Task: estimate the EAM (force field) result for Co2Cu2NiAg (Cm) (2 + 2 superlattice).
Answer: volume 13 Å³ per atom

Q: What does GGA-PBEsol give for InSn (P-6m2, no. 187) ((3,3) superlattice)?
A: The volume is 26 Å³ per atom.

Q: What does GGA-PBEsol give for AlGa (Amm2, no. 38) ((1,1) superlattice)?
A: The volume is 17 Å³ per atom.

Task: estimate the BLYP result for cubic CaSiO3 perovskite.
Answer: volume 10 Å³ per atom
Experiment gives CaSiO3 (P-1) a volume of 13.26 Å³/atom (diffraction).

Task: estimate the AM05 result for C11b Cr2Al (I4/mmm).
Answer: volume 12 Å³ per atom

Q: What does r²SCAN give for CuAgIn2Te4 (Pm, no. 6) ((2,2) superlattice)?
A: The volume is 32 Å³ per atom.

Task: estimate the GGA-PBEsol result for La2Ir3NiAs2P2 (P-4m2) (1 + 1 superlattice).
Answer: volume 17 Å³ per atom

Q: What does r²SCAN give for CdTeSe2 (C2/m, no. 12)?
A: The volume is 27 Å³ per atom.

Task: estimate the OFR2 result for GdH3 (P63/mmc).
Answer: volume 10 Å³ per atom
Measurements on GdH3 (P-3c1) find a volume of 10.13 Å³/atom (diffraction).

Task: estimate the PET-OMat-S (machine-learned potential) result for face-centered tetragonal In (remark: doubtful).
Answer: volume 28 Å³ per atom
As measured, In (I4/mmm) has a volume of 26.14 Å³/atom (diffraction).

Task: estimate the GGA-PBEsol result for Fe2Ni5Pd5 (Pmma, no. 51) ((2,2) superlattice).
Answer: volume 12 Å³ per atom

Task: estimate the PET-OMat-S (machine-learned potential) result for ZnSiSbAs (I212121, no. 24) ((1,1) superlattice).
Answer: volume 25 Å³ per atom